Simulation summary

crystal	symmetry	case	functional	remark	result	measured
Pb<sub>2</sub>GaSbO<sub>6</sub>	P4/mmm, No. 123	-	DFT (PBE)	-	atomic volume 13.0 Å³ per atom	-
Nb<sub>2</sub>V<sub>2</sub>CN<sub>3</sub>	Imm2, No. 44	+3% uniaxial deformation along [001], cell otherwise fixed	DFT (PBEsol)	-	density of states within about 0.2 eV of the Fermi energy 0.510 states/eV per atom; energy difference ΔE with respect to the unstrained lattice 14.09 meV per atom; tension-positive uniaxial stress 15.45 GPa	-
AlB3N3P	Imm2	-	rev-vdW-DF2	-	formation energy from the elements -0.84 eV/atom	-
rutile nickel fluoride	-	-	DFT (PBEsol)	-	magnetic moment per atom 0.00 μB per atom	-
GaAl<sub>2</sub>As<sub>3</sub>	P3m1, No. 156	-	RPBE	-	calculated minimum direct energy gap 0.901 eV	-
y-yttrium disilicate	-	-	r2SCAN meta-GGA	-	atomic volume 12.9 Å³ per atom	volume 12.79 Å³/atom (diffraction)
Cs2HgF4	I4/mmm	-3% biaxial strain in the (001) plane	DFT-LDA	-	atomic volume 19.9 Å³ per atom	-
zinc phosphide (Zn<sub>3</sub>P<sub>2</sub>)	Pn-3m, No. 224	-	MACE-MPA-0 (machine-learned potential)	-	formation energy from the elements -0.01 eV/atom	Zn3P2 (tetragonal, P42/nmc): formation enthalpy -159 kJ/mol (298 K)
Co<sub>2</sub>Pd	P-3m1, No. 164	under biaxial strain of +0.75% in the (0001) plane	DFT (PBE)	-	density of states within about 0.2 eV of the Fermi energy 0.798 states/eV per atom; avg. Fermi velocity v<sub>F</sub> 4.010 10⁵ m/s; spin polarization P close to the Fermi level -60.40 %; highest spin magnetic moment among all atomic sites 1.772 μB	-
SnZr<sub>2</sub>CGe<sub>2</sub>	I-4m2, No. 119	-	RPBE	-	atomic volume 24.9 Å³ per atom	-
HgSiCS	P3m1, No. 156	-	DFT (PBEsol)	doubtful: the cell is unstable against strain in DFT	elastic constant C<sub>11</sub> 199.2 GPa; elastic constant C<sub>12</sub> 66.69 GPa; elastic constant C<sub>13</sub> 66.32 GPa; elastic constant C<sub>33</sub> 330.5 GPa; elastic constant C<sub>44</sub> -16.46 GPa	-
SnGeP<sub>2</sub>	I-42d, No. 122	-	PET-OMAD-S (machine-learned potential)	-	formation energy from the elements 0.13 eV/atom	-